Computed values

wurtzite AlN (P6$_3$mc, #186), P = 3 GPa by r2SCAN meta-GGA -> static dielectric constant 8.1 [measured: AlN (P63mc) at ambient pressure: static permittivity 8.8 (298 K)]
RuCuAl (F$\bar{4}$3m, #216) by DFT-LDA -> lowest optical phonon at the zone centre (negative if imaginary) 194.8 cm⁻¹
ordered Ga$_{0.5}$Al$_{0.5}$N (P3m1, #156), under biaxial strain of -1.6% in the (0001) plane by r2SCAN meta-GGA -> energy relative to the unstrained cell 8.916 meV/atom, mean in-plane stress, positive in tension -8.052 GPa
Pb$_2$SnTiO$_6$ (P4mm, #99), P = 12 GPa by HSE06 hybrid DFT -> calculated smallest direct gap 3.096 eV
MnFe$_2$Co (P$\bar{6}$m2, #187) by MACE-MPA-0 (machine-learned potential) -> shear modulus (Hill average) 67.06 GPa, Young's modulus (Hill average) 175.4 GPa, elastic constant C11 260.9 GPa, elastic constant C12 138.3 GPa, elastic constant C13 65.20 GPa, elastic constant C33 313.2 GPa
In$_2$Al$_2$GaN$_5$ (C2, #5) by DFT (PBE) -> mean electron effective mass 0.16 electron masses
Rb$_4$GaVF$_{12}$ (P$\bar{3}$m1, #164), [0001] axis strained uniaxially by +1.5% by DFT (PBEsol) -> volume 17.3 Å³ per atom
InAlPSb (Pmm2, #25), under biaxial strain of +1.5% in the (010) plane by SevenNet-l3i5+D3(BJ) (machine-learned potential) -> energy relative to the unstrained cell 4.318 meV/atom, mean in-plane stress, positive in tension 1.695 GPa
MgCd$_2$SeTe$_2$ (Cm, #8) by RPBE -> calculated band gap 1.04 eV
In2GaAlN4 (P3m1), +1% biaxial strain in the (0001) plane by GW (G₀W₀@PBEsol) -> calculated smallest direct gap 1.151 eV
Heusler MnFe$_2$Al (Fm$\bar{3}$m, #225) by DFT (PBEsol) (remark: not the ground state) -> bulk modulus 223 GPa
trigonal Te by PET-OMAD-S+D3(BJ) (machine-learned potential) (remark: doubtful: this method may have relaxed the cell to another structure than the given one) -> volume 29.7 Å³ per atom [measured: volume 33.94 Å³/atom (diffraction)]
Ti2Ru2CN (I-4m2) by DFT-LDA -> volume 11.2 Å³ per atom
CdZnSi2O6 (R3), +2% uniaxial strain along [1-100] by CHGNet 0.3.0 (machine-learned potential) -> volume 10.8 Å³ per atom
HfAs (Fm$\bar{3}$m, #225) by RPBE -> bulk modulus 121 GPa
Cu$_{12}$Sn$_3$Sb (Pmm2, #25) by DFT (PBEsol) -> density 9.239 g/cm³, mean distance to the nearest neighbour 2.599 Å, lattice constant a 4.256 Å, lattice constant b 5.413 Å, lattice constant c 9.676 Å, mean distance from the Cu site to its 12 nearest neighbours 2.697 Å
TaNbVN$_3$ (P3m1, #156), [1$\bar{1}$00] axis strained uniaxially by +1% by DFT-LDA -> volume 9.8 Å³ per atom
Na$_2$TaNbO$_6$ (Fm$\bar{3}$m, #225) by HSE06@PBE -> calculated smallest direct gap 3.748 eV
MoWS$_2$Se$_2$ (P$\bar{6}$m2, #187) by DFT (PBE) -> mean electron effective mass 0.50 electron masses
LaB6 (Pm-3m), on the lattice of YB6 by BLYP -> density of states within about 0.2 eV of the Fermi level 0.137 states/eV per atom, shear modulus (Hill average) 140.6 GPa, Young's modulus (Hill average) 340.5 GPa, elastic constant C11 505.7 GPa, elastic constant C12 41.19 GPa, elastic constant C44 99.29 GPa [measured: unstrained LaB6 (Pm-3m): C11 453 GPa; unstrained LaB6 (Pm-3m): Young's modulus 479 GPa (298 K), C12 18 GPa (single crystal, 200 K, ultrasonic), C44 84 GPa (single crystal, 200 K, ultrasonic)]
ScInO$_3$ (R32, #155) by SevenNet-0 (machine-learned potential) -> volume 12.7 Å³ per atom
ZnSiN$_2$ (R3m, #160) by GW (G₀W₀@PBE) -> calculated band gap 1.81 eV
In$_2$NCl (Pmn2$_1$, #31) by SCAN (remark: doubtful: it includes the strain energy of another functional's geometry) -> formation energy -0.30 eV per atom
alpha-MoSi2 (I4/mmm), +0.75% biaxial strain in the (110) plane by MACE-MPA-0 (machine-learned potential) -> volume 13.7 Å³ per atom [measured: unstrained MoSi2 (I4/mmm): volume 13.42 Å³/atom (diffraction)]